DFT results

Calculations on trigonal Zn₂Hg₄S₃Se₃ [P3m1, #156] ((0001) biaxial strain, ε = -2.25%) with BEEF-vdW (remark: without LO-TO splitting) yield a highest Γ-point phonon frequency of 301 cm-1.

With PBEsol, we obtain for rhombohedral InB₄NAs₄ [R3m, #160] ((101̄0) biaxial strain, ε = -2.4%) (remark: without LO-TO splitting) a highest Γ-point phonon frequency of 997 cm-1.

Calculations on 1T-palladium diselenide [P3̄m1, #164] (pressure: 4 GPa) with optPBE-vdW (remark: without LO-TO splitting) yield a highest Γ-point phonon frequency of 220 cm-1. Experimentally, PdSe2 (orthorhombic puckered pentagonal layered, Pbca) at ambient pressure has a highest zone-centre phonon of 271.5 cm⁻¹ (300 K, Raman).

With LDA, we obtain for CaSn2Sb [P4/mmm] (-4.5% biaxial strain in the (001) plane, other dimensions held) (remark: without LO-TO splitting) a highest Γ-point phonon frequency of 224 cm-1.

Calculations on hexagonal Pd₅Mn [P6̄2m, #189] ([11̄00], [112̄0] shear strain component = +2.25%) with PET-OMat-S (machine-learned potential) (remark: not the ground state; without LO-TO splitting) yield a highest Γ-point phonon frequency of 207 cm-1.

With PET-OMat-S+D3(BJ) (machine-learned potential), we obtain for tetragonal ordered ScOBr₀.₅I₀.₅ [P4mm, #99] (remark: without LO-TO splitting) a highest Γ-point phonon frequency of 561 cm-1.

Calculations on rhombohedral graphite (carbon) ([11̄00], [112̄0] shear strain component = +3.38%) with LDA (remark: without LO-TO splitting) yield a highest Γ-point phonon frequency of 1609 cm-1. When unstrained C (diamond, Fd-3m) is measured, the highest zone-centre phonon is 1331 cm⁻¹ (Raman).

With r2SCAN, we obtain for tetragonal WTa₂HfO₁₀ [P4mm, #99] ([110], [001] shear strain component = +5.4%) (remark: without LO-TO splitting) a highest Γ-point phonon frequency of 1035 cm-1.